At the DFT (PBEsol) level, W2GeSi3 in Pm (+1.5% uniaxial strain along [001]) shows a volume of 13.9 Å³/atom.

At the r2SCAN meta-GGA level, trigonal Te in P3221 shows a volume of 36.2 Å³/atom. Measurements on Te (P3221) find a volume of 34.00 Å³/atom (diffraction).

According to PW91, Sr2NbTiO6 in P4/mmm, no. 123 (ε_biax = -0.5% in the (001) plane) has a density of states within about 0.2 eV of the Fermi level of 0.210 states/eV per atom.

At the DFT (PBEsol) level, Hf2ZrTiO8 in P2, no. 3 (uniaxial strain ε = +1.6% along [001]) shows a mean electron mass of 0.85 m_e.

According to DFT (PBE), zinc blende Sn0.5Ge0.5 has a volume of 30.5 Å³/atom.

At the r2SCAN+D3(BJ) level, B2NP in P3m1 shows a lattice constant a of 2.700 Å, a lattice constant c of 18.94 Å, a density of 2.775 g/cm³ and a mean distance to the nearest neighbour of 1.684 Å.

According to PBEsol+SOC, MoRh3 in Pm-3m, no. 221 (same cell size and shape as NbRh3) has a density of states within about 0.2 eV of the Fermi level of 0.966 states/eV per atom and a mean Fermi velocity of 3.705 10⁵ m/s.

At the r2SCAN+D3(BJ) level, ordered Sc0.5Al0.5N in C2, no. 5 shows a calculated smallest direct gap of 2.391 eV.

At the PET-MAD-S 1.6 (machine-learned potential) level, B3 AlSb (remark: without LO-TO splitting) shows a top optical phonon of 305 cm-1. Experimentally, AlSb (F-43m) has a highest zone-centre phonon of 319 cm⁻¹ (infrared reststrahlen reflectivity).

At the PBE+D3(BJ) level, CdI2-type NiTe2 (ε_biax = +1.5% in the (10-10) plane) shows a density of states within about 0.2 eV of the Fermi level of 0.550 states/eV per atom, a mean Fermi velocity of 5.998 10⁵ m/s, an energy relative to the unstrained cell of 3.333 meV/atom and a mean in-plane stress, positive in tension of 1.648 GPa.

According to DFT (PBEsol), Cd6Zn2S3Se5 in R3m, no. 160 has a calculated band gap of 0.00 eV.

According to DFT (PBE), HfMoNb2N4 in Pmm2, no. 25 (same cell size and shape as HfZrNb2N4) has a density of states within about 0.2 eV of the Fermi level of 0.215 states/eV per atom.